DFT results

formula, symmetry, system, theory, remark, result, measured
Ag2In3, P-3m1, -, HSE06, -, formation energy from the elements -0.01 eV atom⁻¹, -
AuS2, Pa-3, -, PBEsol, -, cell volume per atom 18.9 Å³/atom, -
rhombohedral AlMgPSe, R3m, -, r²SCAN, -, cell volume per atom 23.1 Å³/atom, -
monoclinic indium bismuth oxide (InBiO4), P2/c, (001) plane strained biaxially by +3%, LDA, -, calculated band-gap energy 0.00 eV, -
rhombohedral vanadium selenide (V2Se3), R-3c, -, HSE06, not the ground state; doubtful, cell volume per atom 18.4 Å³/atom, -
monoclinic K3Lu3S2Se4, C2/m, -, HSE06, -, calculated band-gap energy 3.09 eV, -
MgZn2O3, Cmc21, -, r2SCAN-L, -, calculated minimum direct band gap 1.880 eV, "MgZn2O3 (alloy, P63mc): band gap = 3.99 eV (film, optical transmission)"
tetragonal strontium silver iridium germanide (SrAgIrGe2), I-4m2, -, HSEsol+SOC, -, cell volume per atom 19.5 Å³/atom, -
rhombohedral intermetallic LaPd4Al3, R-3m, -, HSE06, -, calculated band-gap energy 0.00 eV, -
rhombohedral intermetallic LaAuGa2, R-3m, (0001) plane strained biaxially by -3%, HSE06, without LO-TO splitting, ω_max(Γ) 203 cm-1, -
monoclinic ClHK2O, P21/m, +2% strain applied along the [001] axis, SCAN+rVV10, -, calculated band-gap energy 4.30 eV, -
hexagonal intermetallic ZrNiAl, P63/mmc, -, r²SCAN, -, resistivity ρ at 300 K 31.4 μΩ·cm, -
In4PAsSb2, Pmm2, -0.5% biaxial strain in the (001) plane, r²SCAN, -, cell volume per atom 30.8 Å³/atom, -
cubic intermetallic HfScZn2, Fm-3m, -, PET-OMAD-S (machine-learned potential), -, formation energy from the elements -0.29 eV atom⁻¹, -
triclinic As5P3, P1, -, vdW-DF2, -, formation energy from the elements 0.05 eV atom⁻¹, -
PtAu3, P4/mmm, on the lattice of NiAu3, HSE06, without LO-TO splitting, ω_max(Γ) 194 cm-1, -